Simulation summary

crystal	space group	case	method	remark	result	observed
InWN3	Pmc21	+3% biaxial strain in the (001) plane	PET-OMAD-S (machine-learned potential)	-	total energy per atom referenced to zero strain 15.94 meV/atom; mean biaxial stress (tension positive) 6.029 GPa	-
Fe₃Si	Fm-3m, No. 225	spin-polarized, FM	rev-vdW-DF2	-	D(E) averaged from about 0.4 eV below to about 0.4 eV above EF 0.942 states/eV per atom; spin polarisation near the Fermi level 15.94 %; highest spin magnetic moment among all atomic sites 2.448 μB	Fe3Si (Cu2MnAl type, Fm-3m): ordered moment = 2.15 μB (for Fe, Fe II site)
AcCuTeO₆	P312, No. 149	-	HSE	-	highest spin magnetic moment among all atomic sites 1.020 μB	-
Sn3TaTeSe7	Pm	-	DFT-LDA	-	D(E) averaged from about 0.4 eV below to about 0.4 eV above EF 0.384 states/eV per atom	-
GaAl₄BP₆	Cm, No. 8	-	MACE-MPA-0 (machine-learned potential)	-	bulk modulus 89 GPa	-
HgAl₄As₄S	R3m, No. 160	-	GGA-PBEsol	-	atomic volume 23.3 Å^3/atom	-
Cs2SeS2	Cmc21	-2% uniaxial strain along [001]	GGA-PBEsol	-	atomic volume 32.9 Å^3/atom	-
LaIr2Zn2	I4/mmm	-	r²SCAN	-	a 4.450 Å; cell parameter along the c axis 9.349 Å; ρ_calc 11.73 g/cm³; nearest-neighbor distance averaged over all atoms 2.619 Å; shortest Ir–neighbor distance in the first coordination shell 2.489 Å; maximum first-shell Ir–neighbour separation r_max 2.489 Å	-
Na₂Li₂MgZnTe₄	Cm, No. 8	uniaxial strain ∥ [010]: +2.4%	GGA-PBEsol	-	computed band-gap energy 1.03 eV	-
Mg₅Mn₂Se₃Te₄	R3m, No. 160	-	HSE	-	ΔEf -1.08 eV atom⁻¹	-
C₂₂H₁₀Cl₄N₂	P-1, No. 2	pressure: 3 GPa	DFT-LDA	-	computed band-gap energy 1.30 eV	-
MgIn7	Fm-3m	-	HSE12s	-	computed band-gap energy 0.00 eV	-
Rb2MgH4	I4/mmm	-	DFT-LDA	doubtful: it includes the strain energy of another functional's geometry	ΔEf -0.38 eV atom⁻¹	-
C₇H₇BrO₄	P-1, No. 2	-	r²SCAN+D4	-	computed band-gap energy 2.99 eV	-
hcp Au	P63/mmc	-	GGA-PBEsol	-	lowest optical phonon frequency at Γ (imaginary shown as negative) 39.63 cm^-1	-
Lu₂Zn₃Si	Fmmm, No. 69	-	PET-OMAD-S (machine-learned potential)	without LO-TO splitting	highest optical phonon frequency at Γ 308 cm^-1	-
WTa₆	I4/mmm, No. 139	-	EAM (force field)	-	bulk modulus 204 GPa	-
C₆H₆AlIO₂	P-1, No. 2	pressure: 1 GPa	AK13	doubtful	CBM effective mass 5.66 m_0	-
Ba2MgMoO6	Fm-3m	-	HSE	-	computed smallest direct gap 3.616 eV	band gap = 2.7 eV (powder, diffuse reflectance)
SrCd₂YTe₄	Imma, No. 74	62% unlike-species pairs, Imma ordering	r²SCAN	-	D(E) averaged from about 0.4 eV below to about 0.4 eV above EF 0.417 states/eV per atom; energy per atom referenced to the P2/m atomic arrangement -4.154 meV/atom	-
MgRuNi₂C	P4/mmm, No. 123	-	WC	-	computed band-gap energy 0.00 eV	-
Pb3SeTe2	Cmmm	-	GGA-PBEsol	-	atomic volume 28.5 Å^3/atom	-
zinc-blende FeN	F-43m, No. 216	-	r²SCAN	-	bulk modulus 297 GPa	FeN (P63/mmc): bulk modulus = 185 GPa (single crystal, single-crystal synchrotron XRD in a diamond anvil cell)
Fe₃AlGe₂	P6/mmm, No. 191	spin-polarized, FM	r²SCAN	-	net spin moment 0.99 μB per atom	-
Ir2HgGa	P4/mmm	-	r²SCAN	doubtful: two programs disagree under PBEsol	energy per atom referenced to the Fm-3m atomic arrangement -183.4 meV/atom	-
TaTi₄S₇Se₃	P3m1, No. 156	-	MS0	-	D(E) averaged from about 0.4 eV below to about 0.4 eV above EF 0.296 states/eV per atom	-
CrRh4	I4/m	-	MACE-MPA-0 (machine-learned potential)	-	lowest optical phonon frequency at Γ (imaginary shown as negative) 132.6 cm^-1	-
Ti₂Ir	I4/mcm, No. 140	-	GGA-PBEsol	-	computed band-gap energy 0.00 eV	-
Ni₂MoS₂Se₄	P3m1, No. 156	at the lattice parameters of V₂MoS₂Se₄	r²SCAN+rVV10	-	nearest-neighbor distance averaged over all atoms 2.394 Å; mean distance d_avg of the 6 nearest atoms from the Ni site 2.380 Å	-
BaCuSF	P4/nmm, No. 129	-	GGA-PBEsol	without LO-TO splitting	highest optical phonon frequency at Γ 298 cm^-1	-
HgSnSTe	P4/mmm	-	PET-MAD-S 1.6 (machine-learned potential)	-	elastic tensor component C44 18.05 GPa; Poisson's ratio νH in the Hill approximation 0.312; polycrystalline longitudinal sound velocity 3.288 km/s; aggregate shear-wave velocity VS 1.717 km/s; ΘD (elastic) 190.6 K	-
orthorhombic CuGeO₃	-	[001], [100] shear strain component = +3%	HSE06+D3(BJ)	-	computed band-gap energy 3.34 eV	unstrained CuGeO3 (Pmma): optical gap = 3.5 eV (roughly, at an unstated temperature, from the absorption edge)